## tetragonal Y10CuAu (space group I4/mmm)
PBEsol results
c33: 59.89 GPa
c44: 34.74 GPa
ν (Hill average): 0.285
aggregate compressional wave velocity VP: 3.770 km/s
transverse wave speed cT in a polycrystalline solid: 2.067 km/s
θD from the mean sound velocity: 226.2 K

## LaPtN (space group P42/mmc)
PBEsol results
c33: 159.5 GPa
c44: 36.83 GPa
ħω_p (directional average): 2.133 eV
ωp (basal plane): 2.231 eV
bare c-axis plasma frequency ωp,c: 1.922 eV
direction-averaged ρλ: 33.63 10⁻¹⁶ Ω m²

## trigonal Nb3Sn2S5Se5 (space group P3m1)
rVV10 results
c33: 46.33 GPa
c44: 11.74 GPa
ν (Hill average): 0.256

## Ba3InN3 (space group P63/m)
PBEsol results
c33: 93.64 GPa
c44: 25.07 GPa
ν (Hill average): 0.285
aggregate compressional wave velocity VP: 3.979 km/s
transverse wave speed cT in a polycrystalline solid: 2.181 km/s
θD from the mean sound velocity: 253.7 K

## trigonal LaPtAsO6 (space group P312)
HISS results
c33: 223.8 GPa
c44: 70.20 GPa
ν (Hill average): 0.328
aggregate compressional wave velocity VP: 6.111 km/s
transverse wave speed cT in a polycrystalline solid: 3.091 km/s
θD from the mean sound velocity: 442.3 K

## Mg3BN3 (space group P4/mmm), started as P4/mmm
PBEsol results
c33: 267.6 GPa
c44: 20.94 GPa
ν (Hill average): 0.312
aggregate compressional wave velocity VP: 8.180 km/s
transverse wave speed cT in a polycrystalline solid: 4.276 km/s
θD from the mean sound velocity: 646.9 K

## tetragonal Cs2K2OAt2 (space group I4/mmm)
PBEsol results
c33: 19.34 GPa
c44: 1.08 GPa

## tetragonal AlSbO4 (space group I-4)
r2SCAN results
c33: 37.15 GPa
c44: 9.00 GPa
aggregate compressional wave velocity VP: 3.304 km/s
transverse wave speed cT in a polycrystalline solid: 1.984 km/s
θD from the mean sound velocity: 244.6 K

## tetragonal CuInSe2 (space group I-42m)
PBEsol results
c33: 31.15 GPa
c44: 4.43 GPa
ν (Hill average): 0.323
experiment: CuInSe2 (I-42d): Poisson's ratio 0.35 (polycrystal, 295 K, from pulse-echo speeds of sound)

## tetragonal CaLu2Au3 (space group P4/mmm)
PBEsol results
c33: 124.2 GPa
c44: 32.37 GPa
ħω_p (directional average): 5.374 eV
ωp (basal plane): 5.851 eV
bare c-axis plasma frequency ωp,c: 4.264 eV
direction-averaged ρλ: 12.24 10⁻¹⁶ Ω m²

## tetragonal BaSc2As2 (space group I4/mmm)
HSE06 results
c33: 72.80 GPa
c44: 15.11 GPa
ν (Hill average): 0.279
aggregate compressional wave velocity VP: 3.991 km/s
transverse wave speed cT in a polycrystalline solid: 2.208 km/s
θD from the mean sound velocity: 244.1 K

## NiAs-type MgSe (space group P63/mmc)
r2SCAN results
c33: 151.6 GPa
c44: 30.17 GPa
ν (Hill average): 0.263
aggregate compressional wave velocity VP: 5.290 km/s
transverse wave speed cT in a polycrystalline solid: 3.001 km/s
θD from the mean sound velocity: 363.3 K

## Ti3MoNi2 (space group P4/mmm)
PBEsol results
c33: 261.8 GPa
c44: 42.37 GPa
ħω_p (directional average): 4.338 eV
ωp (basal plane): 4.613 eV
bare c-axis plasma frequency ωp,c: 3.727 eV
direction-averaged ρλ: 8.351 10⁻¹⁶ Ω m²

## orthorhombic NbWS4 (space group Amm2)
HSE06+D3(BJ) results
remark: doubtful
c33: 87.52 GPa
c44: 28.28 GPa
ν (Hill average): 0.205

## tetragonal Sc3SiN (space group P4/mbm)
PBEsol results
c33: 217.3 GPa
c44: 76.61 GPa
ν (Hill average): 0.244
aggregate compressional wave velocity VP: 7.886 km/s
transverse wave speed cT in a polycrystalline solid: 4.589 km/s
θD from the mean sound velocity: 603.1 K

## MgCdRh2N2 (space group P4/mmm)
r2SCAN results
c33: 632.4 GPa
c44: 36.14 GPa
ν (Hill average): 0.338
aggregate compressional wave velocity VP: 5.371 km/s
transverse wave speed cT in a polycrystalline solid: 2.660 km/s
θD from the mean sound velocity: 372.5 K

## Mg3Ir2RhAl3 (space group P-62m)
PBEsol results
c33: 179.7 GPa
c44: 58.95 GPa
ν (Hill average): 0.305
aggregate compressional wave velocity VP: 5.243 km/s
transverse wave speed cT in a polycrystalline solid: 2.776 km/s
θD from the mean sound velocity: 371.9 K

## hexagonal ScAl2B6 (space group P6/mmm)
HSE06 results
c33: 394.7 GPa
c44: 91.23 GPa
ν (Hill average): 0.191
aggregate compressional wave velocity VP: 10.96 km/s
transverse wave speed cT in a polycrystalline solid: 6.776 km/s
θD from the mean sound velocity: 1074 K

## tetragonal ZnCo3Al2 (space group P4/mmm)
PBEsol results
c33: 294.9 GPa
c44: 150.4 GPa
ħω_p (directional average): 3.865 eV
ωp (basal plane): 4.115 eV
bare c-axis plasma frequency ωp,c: 3.309 eV
direction-averaged ρλ: 15.36 10⁻¹⁶ Ω m²

## trigonal Tl2SnSTe2 (space group P3m1)
HSE06 results
c33: 15.04 GPa
c44: 4.83 GPa
ν (Hill average): 0.392
aggregate compressional wave velocity VP: 1.874 km/s
transverse wave speed cT in a polycrystalline solid: 0.789 km/s
θD from the mean sound velocity: 85.00 K

## tetragonal CsNaO (space group P4/nmm)
PBEsol results
c33: 12.91 GPa
c44: 6.05 GPa
ν (Hill average): 0.248
aggregate compressional wave velocity VP: 2.632 km/s
transverse wave speed cT in a polycrystalline solid: 1.523 km/s
θD from the mean sound velocity: 182.2 K

## tetragonal Li2TlPO4 (space group I-42m)
PBEsol results
c33: 93.10 GPa
c44: 3.09 GPa
ν (Hill average): 0.411

## hexagonal InGaO3 (space group P63/mmc)
LDA results
c33: 302.8 GPa
c44: 97.39 GPa
ν (Hill average): 0.325
aggregate compressional wave velocity VP: 6.718 km/s
transverse wave speed cT in a polycrystalline solid: 3.421 km/s
θD from the mean sound velocity: 510.3 K

## trigonal AlB2N2P (space group P3m1)
HSE06+D3(BJ) results
c33: 48.10 GPa
c44: 3.43 GPa
ν (Hill average): 0.268

## rhombohedral GaAl2BSb4 (space group R3m)
PBEsol results
c33: 128.0 GPa
c44: 29.17 GPa
ν (Hill average): 0.268
empirical Vickers hardness estimate: 4.909 GPa
aggregate compressional wave velocity VP: 4.560 km/s
transverse wave speed cT in a polycrystalline solid: 2.567 km/s

## tetragonal Ta4Cr3 (space group I4/mmm)
PBEsol results
c33: 355.3 GPa
c44: 37.16 GPa
ν (Hill average): 0.394
aggregate compressional wave velocity VP: 4.617 km/s
transverse wave speed cT in a polycrystalline solid: 1.933 km/s
θD from the mean sound velocity: 264.9 K

## Sr2TeCl2 (space group P-3m1)
WC results
c33: 50.29 GPa
c44: 25.16 GPa
ν (Hill average): 0.297
aggregate compressional wave velocity VP: 3.865 km/s
transverse wave speed cT in a polycrystalline solid: 2.076 km/s
θD from the mean sound velocity: 219.6 K

## tetragonal Hf2Cu2Si2AsP (space group P4mm)
HSE06 results
c33: 203.8 GPa
c44: 91.80 GPa
ν (Hill average): 0.232
aggregate compressional wave velocity VP: 5.496 km/s
transverse wave speed cT in a polycrystalline solid: 3.248 km/s
θD from the mean sound velocity: 430.0 K

## trigonal BaInAlGe2 (space group P3m1)
PBEsol results
c33: 88.26 GPa
c44: 18.27 GPa
ν (Hill average): 0.286
aggregate compressional wave velocity VP: 3.958 km/s
transverse wave speed cT in a polycrystalline solid: 2.166 km/s
θD from the mean sound velocity: 242.6 K

## Nb2TiMo4 (space group R3m)
PBEsol results
c33: 308.0 GPa
c44: 103.6 GPa
ν (Hill average): 0.345
aggregate compressional wave velocity VP: 5.960 km/s
transverse wave speed cT in a polycrystalline solid: 2.901 km/s
θD from the mean sound velocity: 386.2 K

## PdMn8 (space group I4/mmm)
PBEsol results
c33: 415.5 GPa
c44: 189.4 GPa
ν (Hill average): 0.288
aggregate compressional wave velocity VP: 7.131 km/s
transverse wave speed cT in a polycrystalline solid: 3.890 km/s
θD from the mean sound velocity: 583.3 K

## rhombohedral CsTaO3 (space group R-3)
PBEsol results
c33: 33.85 GPa
c44: 22.61 GPa
ν (Hill average): 0.268
aggregate compressional wave velocity VP: 3.728 km/s
transverse wave speed cT in a polycrystalline solid: 2.099 km/s
θD from the mean sound velocity: 267.0 K